Relaxed structures from a DFT study of Er on B's site in BN (F-43m)

They can include metastable forms and reference structures, such as a clean host or a free molecule. Learned potentials proposed many of the starting structures, and made any amorphous part.

A periodic cell (B139ErN140, charge +2), relaxed in r2SCAN with forces of up to 0.25 eV/Å left:
280
Lattice="0 -10.829 -7.2194 10.829 7.2194 0 7.2194 0 10.829" pbc="T T T"
N 2.778 -8.055 -6.295
N 9.709 -4.724 -6.119
N 1.17 -9.642 -6.028
B 3.645 -9.006 -5.388
B 1.823 -7.182 -5.395
B 5.418 -7.218 -5.407
B 7.196 -5.426 -5.402
B 8.961 -3.65 -5.365
B 10.857 -1.723 -5.332
N 4.532 -8.113 -4.494
N 2.726 -6.301 -4.502
N 6.314 -6.322 -4.5
N 4.524 -4.51 -4.513
N 8.075 -4.517 -4.46
N 6.321 -2.704 -4.514
N 9.934 -2.705 -4.508
N 2.775 -9.908 -4.44
N 0.921 -8.051 -4.443
B 1.819 -9.002 -3.569
B 3.617 -7.212 -3.598
B 7.216 -7.225 -3.599
B 1.807 -5.412 -3.609
B 5.413 -5.413 -3.603
B 9.008 -5.426 -3.583
B 3.618 -3.614 -3.616
B 7.198 -3.609 -3.589
B 10.824 -3.605 -3.6
B 9.016 -1.799 -3.605
B 10.82 0.033 -3.577
N 2.718 -8.106 -2.688
N 6.323 -8.123 -2.697
N 4.519 -6.314 -2.702
N 8.118 -6.324 -2.692
N 2.723 -4.522 -2.713
N 6.312 -4.51 -2.695
N 9.924 -4.511 -2.702
N 4.53 -2.716 -2.716
N 8.12 -2.703 -2.701
N 11.731 -2.699 -2.703
N 6.318 -0.902 -2.708
N 9.923 -0.894 -2.7
N 8.117 0.901 -2.707
N 11.735 0.921 -2.691
B 3.61 -9.021 -1.797
B 5.417 -7.215 -1.803
B 3.614 -5.418 -1.801
B 7.216 -5.41 -1.8
B 10.826 -5.415 -1.802
B 1.815 -3.64 -1.821
B 5.418 -3.614 -1.8
B 9.021 -3.606 -1.801
B 12.626 -3.609 -1.806
B 3.638 -1.823 -1.821
B 7.216 -1.802 -1.801
B 10.822 -1.798 -1.8
B 5.414 -0.001 -1.806
B 9.014 0.003 -1.8
B 12.63 0.011 -1.792
B 7.212 1.802 -1.806
B 10.819 1.811 -1.798
N 1.124 -1.163 -1.159
N 4.51 -8.111 -0.906
N 8.127 -8.124 -0.899
N 2.708 -6.309 -0.897
N 6.322 -6.306 -0.909
N 9.928 -6.319 -0.9
N 4.526 -4.522 -0.9
N 8.124 -4.509 -0.9
N 11.729 -4.511 -0.904
N 2.764 -2.764 -0.915
N 6.319 -2.707 -0.898
N 9.926 -2.703 -0.901
N 13.522 -2.704 -0.915
N 4.515 -0.907 -0.902
N 8.119 -0.9 -0.898
N 11.727 -0.895 -0.901
N 6.314 0.899 -0.9
N 9.922 0.905 -0.899
N 8.114 2.7 -0.903
N 11.732 2.707 -0.902
N 9.926 4.501 -0.904
B 5.4 -9.015 -0.021
B 3.602 -7.212 0
B 7.219 -7.198 -0.018
B 5.418 -5.412 0
B 9.026 -5.412 0.001
B 12.628 -5.416 -0.002
B 3.631 -3.633 0.005
B 7.22 -3.608 0.003
B 10.826 -3.607 -0.002
B 14.411 -3.609 -0.024
B 1.856 -1.881 -0.04
B 5.415 -1.808 0.004
B 9.02 -1.803 0.003
B 12.622 -1.8 -0.005
Er 0.085 0.035 0.025
B 3.615 -0.003 0.005
B 7.214 -0.001 0.004
B 10.82 0.004 0.003
B 5.408 1.799 0.003
B 9.013 1.802 0.003
B 12.629 1.807 0.005
B 7.191 3.585 0.003
B 10.818 3.601 0
B 8.96 5.357 0.031
N 15.289 -2.703 0.848
N 6.314 -8.072 0.855
N 4.507 -6.304 0.898
N 8.127 -6.314 0.902
N 11.73 -6.319 0.899
N 2.707 -4.511 0.906
N 6.321 -4.512 0.905
N 9.93 -4.51 0.901
N 13.53 -4.514 0.895
N 4.516 -2.711 0.908
N 8.124 -2.706 0.905
N 11.73 -2.704 0.899
N 2.703 -0.894 0.9
N 6.317 -0.905 0.907
N 9.925 -0.9 0.904
N 13.524 -0.892 0.895
N 4.513 0.9 0.911
N 8.117 0.9 0.907
N 11.726 0.908 0.903
N 6.303 2.692 0.908
N 9.919 2.703 0.907
N 8.068 4.458 0.908
N 11.723 4.509 0.896
B 7.172 -8.974 1.742
B 16.18 -3.581 1.744
B 5.398 -7.195 1.792
B 9.028 -7.217 1.802
B 7.221 -5.412 1.805
B 10.83 -5.411 1.799
B 5.416 -3.611 1.81
B 9.025 -3.609 1.804
B 12.63 -3.608 1.798
B 3.609 -1.811 1.813
B 7.219 -1.807 1.808
B 10.826 -1.803 1.803
B 14.411 -1.791 1.787
B 5.415 -0.006 1.813
B 9.019 -0.001 1.808
B 12.622 0.008 1.804
B 7.21 1.795 1.811
B 10.821 1.805 1.809
B 14.429 1.811 1.807
B 9.003 3.584 1.819
B 12.628 3.607 1.81
B 1.875 0.042 1.893
B 10.777 5.354 1.86
N 6.097 -9.728 2.489
N 8.121 -8.122 2.719
N 6.318 -6.314 2.706
N 9.936 -6.313 2.705
N 4.511 -4.511 2.709
N 8.127 -4.513 2.707
N 11.736 -4.51 2.703
N 15.333 -4.512 2.705
N 6.321 -2.711 2.71
N 9.93 -2.707 2.706
N 13.534 -2.703 2.699
N 4.516 -0.907 2.716
N 8.123 -0.905 2.711
N 11.731 -0.9 2.705
N 15.292 -0.849 2.698
N 6.317 0.896 2.716
N 9.925 0.9 2.711
N 13.521 0.918 2.707
N 8.113 2.692 2.719
N 11.726 2.708 2.711
N 13.532 4.513 2.708
N 11.726 6.329 2.711
N 9.916 4.463 2.759
B 7.218 -7.212 3.61
B 10.861 -7.19 3.607
B 5.41 -5.414 3.61
B 9.029 -5.412 3.606
B 12.64 -5.408 3.606
B 7.22 -3.614 3.609
B 10.832 -3.609 3.604
B 14.432 -3.608 3.604
B 5.415 -1.813 3.613
B 9.025 -1.808 3.608
B 12.632 -1.801 3.604
B 16.179 -1.754 3.563
B 3.638 -0.004 3.644
B 7.218 -0.007 3.616
B 10.827 0 3.61
B 14.415 0.023 3.603
B 5.424 1.803 3.625
B 9.02 1.795 3.619
B 12.625 1.809 3.609
B 10.821 3.588 3.634
B 14.434 3.608 3.612
B 12.632 5.411 3.616
B 9.097 -8.943 3.656
N 8.13 -6.315 4.513
N 11.753 -6.3 4.516
N 6.318 -4.516 4.51
N 9.936 -4.514 4.507
N 13.54 -4.511 4.513
N 4.511 -2.712 4.511
N 8.126 -2.713 4.51
N 11.739 -2.708 4.506
N 15.34 -2.71 4.503
N 6.32 -0.909 4.516
N 9.931 -0.906 4.511
N 13.537 -0.899 4.507
N 17.156 -0.899 4.51
N 4.53 0.904 4.534
N 8.123 0.895 4.518
N 11.732 0.901 4.512
N 15.338 0.907 4.512
N 9.926 2.692 4.527
N 13.534 2.709 4.512
N 11.73 4.51 4.517
N 13.538 6.315 4.517
B 7.215 -5.42 5.408
B 10.84 -5.405 5.414
B 5.408 -3.615 5.41
B 9.027 -3.618 5.403
B 12.638 -3.606 5.411
B 7.218 -1.815 5.411
B 10.836 -1.808 5.404
B 14.436 -1.801 5.411
B 5.419 -0.006 5.423
B 9.026 -0.006 5.414
B 12.637 0.001 5.408
B 16.235 0.004 5.416
B 7.222 1.801 5.42
B 10.827 1.798 5.418
B 14.434 1.807 5.415
B 9.024 3.603 5.422
B 12.632 3.608 5.417
B 14.435 5.408 5.416
N 8.127 -4.528 6.302
N 6.315 -2.718 6.309
N 9.941 -2.72 6.301
N 8.127 -0.913 6.312
N 11.748 -0.906 6.302
N 15.342 -0.902 6.315
N 6.321 0.901 6.32
N 9.932 0.896 6.317
N 13.537 0.902 6.315
N 17.143 0.907 6.32
N 11.731 2.705 6.318
N 15.338 2.707 6.316
N 13.535 4.509 6.317
N 15.338 6.311 6.313
B 7.212 -3.641 7.19
B 9.036 -1.828 7.186
B 12.641 -1.804 7.212
B 7.217 -0.01 7.212
B 10.854 -0.003 7.195
B 14.434 0.001 7.219
B 9.027 1.802 7.218
B 12.634 1.806 7.218
B 16.232 1.805 7.219
B 10.828 3.608 7.218
B 14.434 3.608 7.218
B 16.235 5.406 7.213
N 8.134 -2.773 8.06
N 6.319 -0.909 8.112
N 9.986 -0.922 8.066
N 8.119 0.889 8.12
N 11.736 0.901 8.12
N 9.927 2.703 8.125
N 13.536 2.706 8.12
N 17.141 2.701 8.118
N 15.338 4.509 8.12
B 9.079 -0.047 8.95
B 7.237 -1.881 8.951
B 10.83 1.807 9.021
B 12.632 3.609 9.018
B 16.232 3.603 9.021
B 14.431 5.412 9.019
N 9.924 0.894 9.94
N 11.735 2.708 9.926
N 13.532 4.508 9.923

A periodic cell (B139ErN140, charge +1, atomic moments summing to 1 μB), relaxed in r2SCAN with forces of up to 0.10 eV/Å left:
280
Lattice="0 -10.829 -7.2194 10.829 7.2194 0 7.2194 0 10.829" pbc="T T T"
Er 10.837 -3.603 -7.038
N 2.784 -8.047 -6.306
N 1.206 -9.623 -6.067
N 9.63 -4.806 -6.079
B 3.651 -9.001 -5.398
B 1.834 -7.175 -5.402
B 5.416 -7.219 -5.41
B 7.181 -5.437 -5.4
B 8.93 -3.649 -5.35
B 10.869 -1.707 -5.347
N 0.923 -8.057 -4.452
N 4.527 -8.113 -4.496
N 2.723 -6.299 -4.502
N 6.304 -6.325 -4.497
N 4.519 -4.508 -4.511
N 8.062 -4.528 -4.452
N 6.317 -2.704 -4.512
N 9.938 -2.717 -4.526
N 2.768 -9.907 -4.45
B 1.822 -9.002 -3.571
B 3.618 -7.21 -3.599
B 7.213 -7.228 -3.597
B 1.809 -5.407 -3.607
B 5.409 -5.412 -3.6
B 9.004 -5.433 -3.573
B 3.616 -3.61 -3.613
B 7.19 -3.605 -3.582
B 10.826 -3.608 -3.601
B 9.016 -1.796 -3.608
B 10.825 0.034 -3.58
N 2.715 -8.108 -2.69
N 6.319 -8.124 -2.697
N 4.513 -6.313 -2.7
N 8.113 -6.326 -2.69
N 2.715 -4.515 -2.708
N 6.306 -4.509 -2.693
N 9.922 -4.513 -2.706
N 4.522 -2.71 -2.712
N 8.12 -2.703 -2.705
N 11.729 -2.702 -2.709
N 6.317 -0.901 -2.709
N 9.923 -0.898 -2.706
N 8.117 0.9 -2.71
N 11.732 0.92 -2.692
B 3.612 -9.02 -1.797
B 5.416 -7.215 -1.802
B 3.612 -5.414 -1.799
B 7.213 -5.41 -1.797
B 10.829 -5.416 -1.802
B 1.812 -3.627 -1.815
B 5.412 -3.609 -1.797
B 9.022 -3.605 -1.801
B 12.629 -3.61 -1.807
B 3.63 -1.813 -1.817
B 7.217 -1.8 -1.801
B 10.824 -1.799 -1.802
B 5.416 0 -1.807
B 9.017 0.002 -1.802
B 12.632 0.012 -1.793
B 7.214 1.799 -1.81
B 10.823 1.811 -1.798
N 1.077 -1.082 -1.098
N 4.508 -8.113 -0.905
N 8.125 -8.123 -0.901
N 2.705 -6.309 -0.897
N 6.318 -6.306 -0.907
N 9.928 -6.317 -0.904
N 4.52 -4.518 -0.898
N 8.121 -4.508 -0.903
N 11.729 -4.512 -0.907
N 2.749 -2.748 -0.905
N 6.317 -2.706 -0.9
N 9.925 -2.703 -0.904
N 13.523 -2.706 -0.915
N 4.514 -0.903 -0.902
N 8.119 -0.901 -0.901
N 11.726 -0.897 -0.903
N 6.313 0.899 -0.903
N 9.92 0.903 -0.901
N 8.111 2.696 -0.906
N 11.727 2.709 -0.898
N 9.918 4.501 -0.899
B 5.406 -9.014 -0.018
B 3.605 -7.212 0
B 7.221 -7.2 -0.017
B 5.417 -5.411 0
B 9.028 -5.41 -0.002
B 12.632 -5.417 -0.005
B 3.626 -3.627 0.002
B 7.221 -3.606 0.003
B 10.828 -3.607 -0.003
B 14.418 -3.609 -0.022
B 1.851 -1.857 -0.046
B 5.416 -1.805 0.003
B 9.022 -1.802 0.002
B 12.626 -1.801 -0.005
B 3.62 0.004 -0.002
B 7.215 -0.002 0.002
B 10.823 0.002 0.002
B 5.41 1.798 -0.002
B 9.014 1.798 0
B 12.629 1.808 0.005
B 7.181 3.572 -0.005
B 10.817 3.598 0
B 8.93 5.321 0.012
N 6.316 -8.077 0.86
N 4.507 -6.306 0.899
N 8.127 -6.31 0.898
N 11.731 -6.318 0.895
N 2.704 -4.51 0.906
N 6.319 -4.51 0.903
N 9.93 -4.508 0.898
N 13.53 -4.514 0.894
N 4.514 -2.708 0.906
N 8.123 -2.705 0.903
N 11.729 -2.705 0.898
N 15.296 -2.704 0.856
N 2.707 -0.891 0.899
N 6.316 -0.904 0.906
N 9.924 -0.901 0.903
N 13.525 -0.895 0.895
N 4.514 0.902 0.908
N 8.116 0.898 0.905
N 11.725 0.905 0.904
N 6.297 2.687 0.906
N 9.915 2.699 0.908
N 8.047 4.438 0.913
N 11.714 4.51 0.9
B 7.194 -8.982 1.747
B 16.198 -3.584 1.746
B 5.407 -7.197 1.791
B 9.034 -7.21 1.795
B 7.225 -5.41 1.802
B 10.834 -5.409 1.796
B 5.418 -3.61 1.808
B 9.027 -3.607 1.802
B 12.632 -3.609 1.797
B 3.615 -1.81 1.811
B 7.22 -1.806 1.807
B 10.828 -1.804 1.803
B 14.418 -1.795 1.788
B 5.417 -0.005 1.811
B 9.021 -0.003 1.808
B 12.626 0.005 1.804
B 7.209 1.79 1.81
B 10.823 1.8 1.809
B 14.434 1.81 1.807
B 8.995 3.567 1.82
B 12.633 3.604 1.81
B 1.899 0.038 1.875
B 10.785 5.321 1.871
N 6.139 -9.752 2.509
N 8.131 -8.114 2.709
N 6.32 -6.313 2.704
N 9.938 -6.307 2.7
N 4.511 -4.511 2.707
N 8.127 -4.511 2.705
N 11.735 -4.509 2.702
N 15.331 -4.518 2.708
N 6.32 -2.71 2.709
N 9.929 -2.707 2.705
N 13.534 -2.706 2.701
N 4.516 -0.907 2.714
N 8.122 -0.906 2.71
N 11.731 -0.902 2.705
N 15.3 -0.859 2.698
N 6.314 0.895 2.715
N 9.924 0.898 2.711
N 13.525 0.913 2.707
N 8.108 2.687 2.722
N 11.727 2.704 2.712
N 13.532 4.513 2.705
N 11.717 6.329 2.696
N 9.904 4.451 2.767
B 9.12 -8.93 3.622
B 7.23 -7.206 3.603
B 10.869 -7.182 3.602
B 5.416 -5.413 3.608
B 9.034 -5.408 3.603
B 12.64 -5.408 3.604
B 7.223 -3.611 3.608
B 10.834 -3.607 3.604
B 14.429 -3.614 3.602
B 5.42 -1.811 3.613
B 9.027 -1.808 3.609
B 12.634 -1.804 3.605
B 16.194 -1.755 3.558
B 3.641 -0.005 3.642
B 7.22 -0.007 3.615
B 10.829 -0.003 3.61
B 14.421 0.019 3.604
B 5.424 1.803 3.623
B 9.021 1.79 3.62
B 12.631 1.805 3.61
B 10.828 3.578 3.639
B 14.44 3.606 3.611
B 12.639 5.406 3.613
N 8.132 -6.312 4.51
N 11.752 -6.298 4.514
N 6.319 -4.515 4.509
N 9.935 -4.511 4.507
N 13.536 -4.513 4.513
N 4.511 -2.712 4.51
N 8.126 -2.711 4.51
N 11.736 -2.707 4.507
N 15.341 -2.719 4.503
N 6.32 -0.908 4.516
N 9.929 -0.906 4.511
N 13.538 -0.901 4.507
N 17.162 -0.899 4.504
N 4.526 0.903 4.53
N 8.121 0.894 4.519
N 11.733 0.9 4.511
N 15.341 0.905 4.51
N 9.924 2.69 4.527
N 13.536 2.706 4.511
N 11.73 4.51 4.513
N 13.535 6.314 4.512
B 7.223 -5.415 5.409
B 10.842 -5.401 5.414
B 5.415 -3.614 5.411
B 9.029 -3.614 5.407
B 12.635 -3.606 5.413
B 7.222 -1.812 5.413
B 10.836 -1.807 5.407
B 14.435 -1.8 5.413
B 5.422 -0.005 5.422
B 9.028 -0.006 5.415
B 12.638 -0.002 5.409
B 16.241 0.007 5.415
B 7.223 1.802 5.42
B 10.831 1.795 5.419
B 14.439 1.805 5.414
B 9.025 3.601 5.424
B 12.637 3.606 5.416
B 14.439 5.407 5.414
N 8.125 -4.523 6.305
N 6.316 -2.715 6.31
N 9.936 -2.714 6.307
N 8.126 -0.909 6.314
N 11.745 -0.904 6.304
N 15.343 -0.904 6.311
N 6.32 0.901 6.319
N 9.932 0.898 6.315
N 13.538 0.901 6.313
N 17.145 0.906 6.317
N 11.733 2.705 6.315
N 15.34 2.706 6.314
N 13.536 4.509 6.315
N 15.337 6.312 6.311
B 7.221 -3.631 7.198
B 9.036 -1.819 7.198
B 12.638 -1.802 7.215
B 7.222 -0.005 7.214
B 10.85 -0.005 7.199
B 14.437 0.001 7.218
B 9.029 1.803 7.216
B 12.637 1.805 7.215
B 16.238 1.805 7.218
B 10.832 3.609 7.215
B 14.438 3.607 7.215
B 16.241 5.408 7.212
N 8.125 -2.754 8.077
N 6.317 -0.905 8.112
N 9.973 -0.909 8.079
N 8.124 0.899 8.114
N 11.738 0.902 8.116
N 9.93 2.707 8.118
N 13.537 2.706 8.116
N 17.141 2.702 8.118
N 15.338 4.509 8.118
B 7.245 -1.853 8.967
B 9.069 -0.031 8.967
B 10.838 1.809 9.015
B 12.634 3.609 9.014
B 16.234 3.6 9.017
B 14.43 5.408 9.013
N 9.936 0.906 9.931
N 11.738 2.711 9.921
N 13.53 4.507 9.92

A periodic cell (B63ErN64, charge +2), relaxed in HSE06 with forces of up to 0.39 eV/Å left:
128
Lattice="-7.2194 0 7.2194 0 7.2194 7.2194 -7.2194 7.2194 0" pbc="T T T"
Er -7.216 7.222 0.351
N -2.705 2.704 2.689
N -4.515 4.513 2.689
N -6.336 6.335 2.667
N -8.104 8.102 2.667
B -3.629 0.008 3.623
B -1.815 1.814 3.599
B -7.212 3.59 3.623
B -3.61 3.609 3.595
B -0.009 3.628 3.623
B -9.04 5.398 3.642
B -5.405 5.404 3.599
B -7.22 7.218 3.61
B -3.591 7.21 3.622
B -5.4 9.039 3.642
N -4.51 2.709 4.494
N -6.314 4.516 4.496
N -2.711 4.509 4.494
N -8.122 6.316 4.502
N -4.518 6.312 4.496
N -9.922 8.125 4.496
N -6.318 8.121 4.502
N -8.126 9.921 4.496
B -3.601 1.81 5.389
B -9.023 3.612 5.417
B -5.409 3.617 5.389
B -1.811 3.601 5.389
B -10.826 5.415 5.416
B -7.216 5.415 5.41
B -3.619 5.408 5.389
B -9.023 7.223 5.41
B -5.417 7.214 5.41
B -7.224 9.021 5.411
B -3.614 9.021 5.416
B -5.417 10.825 5.417
N -6.301 2.721 6.303
N -8.117 4.514 6.31
N -4.512 4.511 6.299
N -9.924 6.321 6.31
N -6.317 6.315 6.309
N -2.724 6.3 6.302
N -11.716 8.137 6.302
N -8.123 8.122 6.309
N -4.516 8.115 6.311
N -9.927 9.926 6.299
N -6.323 9.922 6.311
N -8.139 11.716 6.303
B -5.323 1.895 7.161
B -7.207 3.625 7.207
B -3.61 3.608 7.163
B -1.898 5.322 7.161
B -9.02 5.419 7.217
B -5.418 5.416 7.213
B -10.813 7.231 7.207
B -7.22 7.218 7.216
B -3.627 7.206 7.208
B -9.022 9.021 7.213
B -5.42 9.018 7.217
B -7.233 10.812 7.207
B -3.61 10.828 7.219
N -8.101 2.71 8.109
N -9.924 4.514 8.116
N -6.311 4.516 8.119
N -11.727 6.337 8.11
N -8.12 6.318 8.116
N -4.518 6.309 8.119
N -9.922 8.128 8.119
N -6.319 8.119 8.116
N -2.712 8.1 8.11
N -8.129 9.921 8.119
N -4.516 9.922 8.116
N -6.339 11.727 8.109
N -11.669 9.988 8.158
N -9.991 11.667 8.158
N -13.179 8.477 8.32
N -8.481 13.178 8.321
B -9.027 3.619 9.021
B -5.406 3.653 9.043
B -10.819 5.411 9.021
B -7.221 5.421 9.022
B -3.655 5.404 9.043
B -9.018 7.218 9.022
B -5.422 7.219 9.022
B -10.786 9.032 9.043
B -7.219 9.016 9.022
B -3.62 9.025 9.02
B -9.035 10.784 9.043
B -5.413 10.818 9.02
B -7.182 1.93 9.079
B -1.932 7.181 9.079
B -12.508 7.256 9.079
B -7.258 12.507 9.079
N -8.122 4.513 9.919
N -9.925 6.316 9.919
N -6.318 6.316 9.923
N -8.122 8.12 9.923
N -4.514 8.121 9.919
N -9.92 9.918 9.946
N -6.317 9.924 9.919
N -11.739 11.737 9.946
N -11.678 8.141 9.973
N -13.517 9.979 9.973
N -8.143 11.676 9.973
N -9.982 13.515 9.973
B -9.023 5.415 10.819
B -5.421 5.42 10.833
B -7.22 7.218 10.822
B -9.018 9.016 10.833
B -5.417 9.022 10.819
B -10.83 10.828 10.845
N -8.123 6.315 11.719
N -9.946 8.116 11.714
N -6.316 8.122 11.719
N -11.73 9.928 11.743
N -8.117 9.943 11.715
N -13.542 11.713 11.714
N -9.93 11.728 11.743
N -11.714 13.54 11.714
B -7.204 5.396 12.592
B -9.044 7.233 12.591
B -5.395 7.204 12.591
B -7.235 9.041 12.592
N -8.253 8.249 13.378
N -13.406 13.408 13.379
N -9.948 9.946 13.538
N -11.711 11.71 13.538
B -9.058 9.055 14.392
B -12.601 12.601 14.392

A periodic cell (B63ErN64, charge +2), relaxed in HSE06 with forces of up to 0.16 eV/Å left:
128
Lattice="-7.2194 0 7.2194 0 7.2194 7.2194 -7.2194 7.2194 0" pbc="T T T"
Er -7.218 7.22 0.285
N -2.706 2.705 2.693
N -4.514 4.513 2.693
N -6.333 6.332 2.673
N -8.107 8.105 2.673
B -3.627 0.009 3.62
B -1.816 1.815 3.605
B -7.21 3.591 3.62
B -3.61 3.609 3.599
B -0.01 3.626 3.62
B -9.039 5.4 3.643
B -5.405 5.403 3.605
B -7.22 7.218 3.615
B -3.593 7.209 3.62
B -5.402 9.037 3.643
N -4.51 2.709 4.497
N -6.314 4.515 4.498
N -2.71 4.509 4.497
N -8.123 6.316 4.504
N -4.517 6.313 4.498
N -9.923 8.124 4.498
N -6.317 8.121 4.504
N -8.125 9.922 4.498
B -3.602 1.811 5.393
B -9.024 3.614 5.414
B -5.409 3.616 5.393
B -1.812 3.601 5.393
B -10.824 5.414 5.414
B -7.216 5.415 5.412
B -3.618 5.407 5.393
B -9.023 7.223 5.412
B -5.417 7.214 5.412
B -7.224 9.022 5.413
B -3.616 9.022 5.414
B -5.416 10.823 5.414
N -6.306 2.716 6.308
N -8.118 4.513 6.311
N -4.513 4.511 6.301
N -9.925 6.32 6.311
N -6.317 6.316 6.309
N -2.718 6.304 6.308
N -11.721 8.132 6.308
N -8.123 8.121 6.309
N -4.515 8.116 6.311
N -9.927 9.926 6.301
N -6.322 9.923 6.312
N -8.134 11.721 6.308
B -5.322 1.896 7.178
B -7.21 3.624 7.211
B -3.61 3.608 7.179
B -1.898 5.321 7.179
B -9.021 5.418 7.218
B -5.418 5.416 7.212
B -10.814 7.229 7.211
B -7.22 7.218 7.216
B -3.626 7.208 7.211
B -9.022 9.021 7.212
B -5.419 9.019 7.218
B -7.23 10.813 7.211
B -3.61 10.828 7.217
N -8.106 2.708 8.11
N -9.925 4.513 8.116
N -6.312 4.516 8.118
N -11.729 6.332 8.111
N -8.121 6.317 8.115
N -4.518 6.311 8.118
N -9.922 8.126 8.118
N -6.319 8.119 8.116
N -2.71 8.104 8.111
N -8.127 9.921 8.118
N -4.514 9.924 8.116
N -11.677 9.981 8.145
N -9.983 11.675 8.145
N -6.334 11.729 8.11
N -13.195 8.462 8.353
N -8.465 13.194 8.354
B -9.029 3.619 9.022
B -5.404 3.648 9.037
B -10.819 5.409 9.022
B -7.221 5.42 9.021
B -3.65 5.403 9.037
B -9.018 7.217 9.021
B -5.421 7.22 9.021
B -10.79 9.034 9.037
B -7.219 9.017 9.021
B -3.621 9.028 9.022
B -9.035 10.788 9.037
B -5.411 10.818 9.022
B -7.2 1.918 9.088
B -12.52 7.238 9.088
B -1.92 7.199 9.088
B -7.24 12.519 9.088
N -8.124 4.512 9.919
N -9.926 6.314 9.919
N -6.318 6.316 9.921
N -8.122 8.12 9.921
N -4.514 8.123 9.919
N -9.921 9.92 9.939
N -6.316 9.925 9.919
N -11.738 11.736 9.939
N -11.683 8.139 9.969
N -13.519 9.974 9.969
N -8.14 11.681 9.969
N -9.976 13.517 9.969
B -9.025 5.413 10.819
B -5.42 5.419 10.827
B -7.22 7.218 10.819
B -9.02 9.018 10.827
B -5.415 9.023 10.819
B -10.83 10.828 10.839
N -8.123 6.315 11.717
N -9.949 8.117 11.707
N -6.316 8.122 11.717
N -11.729 9.928 11.74
N -8.118 9.947 11.708
N -13.541 11.709 11.708
N -9.93 11.728 11.74
N -11.71 13.539 11.707
B -7.204 5.389 12.586
B -9.051 7.234 12.585
B -5.388 7.203 12.586
B -7.236 9.048 12.586
N -8.265 8.261 13.364
N -13.394 13.396 13.364
N -9.95 9.948 13.536
N -11.709 11.708 13.536
B -9.063 9.061 14.392
B -12.596 12.596 14.392

A periodic cell (B63ErN64, charge +1, net moment 1 μB), relaxed in HSE06:
128
Lattice="-7.2194 0 7.2194 0 7.2194 7.2194 -7.2194 7.2194 0" pbc="T T T"
Er -7.219 7.219 0.226
N -2.706 2.704 2.695
N -4.515 4.513 2.695
N -6.332 6.33 2.682
N -8.108 8.106 2.682
B -1.81 1.809 3.603
B -3.61 3.609 3.601
B -0.004 3.62 3.617
B -9.037 5.401 3.636
B -5.41 5.408 3.603
B -7.22 7.218 3.613
B -3.599 7.215 3.617
B -5.403 9.036 3.636
N -4.511 2.708 4.5
N -6.316 4.515 4.502
N -2.71 4.509 4.5
N -8.123 6.316 4.507
N -4.517 6.314 4.502
N -9.923 8.123 4.502
N -6.317 8.121 4.507
N -8.124 9.921 4.502
B -3.603 1.809 5.4
B -9.026 3.617 5.412
B -5.41 3.615 5.401
B -1.81 3.602 5.401
B -10.822 5.413 5.412
B -7.217 5.415 5.413
B -3.617 5.409 5.4
B -9.023 7.221 5.413
B -5.417 7.215 5.412
B -7.223 9.022 5.413
B -3.618 9.024 5.412
B -5.414 10.82 5.412
N -6.311 2.715 6.313
N -8.12 4.514 6.312
N -4.514 4.513 6.304
N -9.924 6.319 6.312
N -6.318 6.316 6.311
N -2.718 6.309 6.312
N -11.722 8.128 6.312
N -8.122 8.12 6.311
N -4.516 8.118 6.312
N -9.925 9.924 6.304
N -6.32 9.923 6.312
N -8.129 11.722 6.313
B -5.327 1.891 7.214
B -7.211 3.62 7.212
B -3.61 3.609 7.2
B -1.893 5.326 7.214
B -9.021 5.417 7.218
B -5.417 5.415 7.213
B -10.818 7.227 7.212
B -7.22 7.218 7.217
B -3.622 7.21 7.212
B -9.023 9.022 7.213
B -5.418 9.02 7.218
B -7.229 10.817 7.213
B -3.61 10.828 7.216
N -8.107 2.708 8.11
N -9.925 4.513 8.116
N -6.313 4.516 8.119
N -11.73 6.331 8.11
N -8.121 6.317 8.117
N -4.517 6.312 8.119
N -9.922 8.125 8.119
N -6.319 8.12 8.117
N -2.71 8.106 8.11
N -8.127 9.921 8.119
N -4.514 9.924 8.116
N -11.677 9.98 8.13
N -9.982 11.675 8.13
N -6.333 11.729 8.11
N -13.228 8.428 8.35
N -8.431 13.228 8.349
B -9.026 3.615 9.021
B -5.402 3.639 9.033
B -10.823 5.412 9.022
B -7.22 5.418 9.021
B -3.64 5.401 9.033
B -9.021 7.218 9.021
B -5.419 7.219 9.021
B -10.799 9.036 9.033
B -7.22 9.019 9.021
B -3.616 9.024 9.022
B -9.038 10.798 9.033
B -5.414 10.822 9.022
B -12.538 7.256 9.084
B -14.401 9.119 9.083
B -7.258 12.537 9.083
B -9.121 14.4 9.084
N -8.123 4.512 9.919
N -9.926 6.315 9.919
N -6.317 6.316 9.922
N -8.123 8.121 9.922
N -4.513 8.122 9.919
N -9.924 9.922 9.935
N -6.317 9.925 9.919
N -11.735 11.734 9.935
N -11.683 8.134 9.97
N -13.523 9.974 9.97
N -8.136 11.682 9.97
N -9.976 13.522 9.971
B -9.025 5.413 10.82
B -5.416 5.414 10.825
B -7.22 7.218 10.822
B -3.622 7.221 10.836
B -9.024 9.023 10.825
B -5.415 9.024 10.82
B -10.83 10.828 10.837
B -7.217 10.817 10.836
N -8.123 6.316 11.719
N -9.954 8.118 11.704
N -6.317 8.121 11.719
N -11.73 9.928 11.737
N -8.12 9.952 11.704
N -13.539 11.704 11.704
N -9.929 11.728 11.737
N -11.706 13.538 11.704
B -9.059 7.24 12.585
B -7.242 9.056 12.586
B -14.417 12.6 12.586
B -12.601 14.416 12.586
N -8.283 8.279 13.35
N -13.376 13.377 13.35
N -9.954 9.953 13.534
N -11.705 11.703 13.534
B -9.066 9.064 14.392
B -12.593 12.592 14.392
